Computed values

When NiPt [I41/amd] (on the lattice of NiCu) is calculated with DFT (PBE), the magnetic moment is 0.34 μB per atom. In the lab, unstrained Ni0.5Pt0.5 (alloy, Fm-3m) shows a saturation moment per atom of 0.22 μB (average moment per atom). When NaAgCuF4 [Pc] (+2.25% shear strain between [010] and [001]) is calculated with DFT (LDA) (remark: doubtful), the hole mass (harmonic mean over directions) is 5.834 m_e and the energy relative to the unstrained cell is 0.371 meV/atom. When half-Heusler TiNiGe is calculated with rSCAN, the lowest optical phonon at the zone centre (negative if imaginary) is 246.1 cm⁻¹. We ran PBE+rVV10L on YSc2AlN4 [Cm] (+1% biaxial strain in the (001) plane) and found that its calculated smallest direct gap is 1.140 eV. When Na2MgHg [P6_3/mmc] is calculated with vdW-DF-cx, the bulk modulus is 27 GPa. When Sr2ZrTiO6 [Pmm2] is calculated with DFT (r2SCAN) (remark: doubtful: it includes the strain energy of another functional's geometry), the formation energy is -3.52 eV per atom. When FeCoMnNi [Pmmm] (-1% uniaxial strain along [100]) is calculated with revTPSS, the calculated band gap is 0.00 eV. We ran DFT (PBEsol) on Co5Pd [P-3m1] (-1.6% uniaxial strain along [1-100]) and found that its calculated band gap is 0.00 eV. We ran DFT (LDA) on CdHgTe2 [P3m1] (at 4 GPa) and found that its change in volume is -7.005 %. When orthorhombic perovskite BaTiO3 is calculated with MACE-MPA-0 (machine-learned potential), the volume is 13.5 Å³ per atom. Measurements on it find a volume of 12.87 Å³/atom (diffraction). When MoReSe4 [P-6m2] is calculated with rev-vdW-DF2, the density is 8.166 g/cm³, the mean distance to the nearest neighbour is 2.537 Å, the lattice constant a is 3.306 Å, the lattice constant c is 12.85 Å and the mean distance from the Se site to its 3 nearest neighbours is 2.537 Å. When GeSi3O8 [C2/m] (-0.75% biaxial strain in the (100) plane) is calculated with SevenNet-l3i5 (machine-learned potential), the volume is 8.3 Å³ per atom.